Simulation summary

crystal	symmetry	case	method	remark	result	observed
Li2TaNbO6	R-3	+1.6% biaxial strain in the (0001) plane	TPSS	-	calculated Eg^dir 3.046 eV	-
monoclinic BiSbTe₃	C2/m, monoclinic	-	PET-OMat-S+D3(BJ) (machine-learned potential)	-	cell volume per atom 33.0 Å3/atom	-
rhombohedral InGa₃P₂Sb₂	R3m, rhombohedral	-	r2SCAN meta-GGA	-	cell volume per atom 25.8 Å3/atom	-
monoclinic AgAu₃S₂	C2/m, monoclinic	-	DFT (PBE)	-	formation energy per atom 0.09 eV per atom	-
trigonal HfVSe₄	P3̄m1, trigonal	-	DFT (PBE)	-	electronic DOS in a window of about ±0.4 eV centered on the Fermi energy 0.447 states/eV per atom; spin polarisation near the Fermi level 63.34 %; largest atomic spin magnetic moment 1.562 Bohr magnetons	-
orthorhombic Pb₂ZrRuO₆	Amm2, orthorhombic	-	DFT (PBEsol)	doubtful	largest atomic spin magnetic moment 0.739 Bohr magnetons	-
YAl5N6	P3m1	+4.5% biaxial strain in the (11-20) plane	HSE06@PBE	-	calculated Eg^dir 3.546 eV	-
rhombohedral V₂Re₃CoGa₂	R3m, rhombohedral	-	revTPSS	doubtful: it includes the strain energy of another functional's geometry	formation energy per atom -0.14 eV per atom	-
orthorhombic BeGeCTe	I2₁2₁2₁, orthorhombic	-	r2SCAN meta-GGA	-	cell volume per atom 16.9 Å3/atom	-
tetragonal Mn₆SnGeC₂	P4/mmm, tetragonal	-	DFT (PBE)	-	magnetic moment per atom 0.65 μB/atom	MnSn0.166667Ge0.166667C0.333333 (alloy, Pm-3m): saturation moment per atom 0.144 μB (1.8 K, isothermal magnetization M(H))
ZrTiO4	Pmma	+1.5% uniaxial strain along [010]	DFT (PBEsol)	-	CBM effective mass 0.70 m_0	-
monoclinic LiCrS₂	C2/m, monoclinic	-	DFT (PBEsol)	-	largest atomic spin magnetic moment 2.654 Bohr magnetons	LiCrS2 (P-3m1): ordered moment 2.26 μB (for Cr, by neutron scattering)
trigonal HgZn₂S₃	P3m1, trigonal	(0001) biaxial strain, ε = -0.5%	DFT-LDA	-	hole effective mass (harmonic mean over directions) 0.296 m_0	-
tetragonal Cs₃ZnCl₅	I4/mcm, tetragonal	uniaxial [100] strain of +0.5%	HSE06@PBE	-	calculated Eg^dir 5.855 eV	-
trigonal HfZrSnO₆	P3m1, trigonal	-	r2SCAN+rVV10	-	hole effective mass (harmonic mean over directions) 0.979 m_0	-
CuY	Pm-3m	-	PET-OMAD-S (machine-learned potential)	-	longitudinal wave speed cL in a polycrystal 4.312 km s⁻¹; polycrystalline transverse sound velocity 2.311 km s⁻¹; elastic Debye temperature θD 282.7 K	CuY (Pnma): Debye temperature 260 K (calorimetric, calorimetry 2-80 K)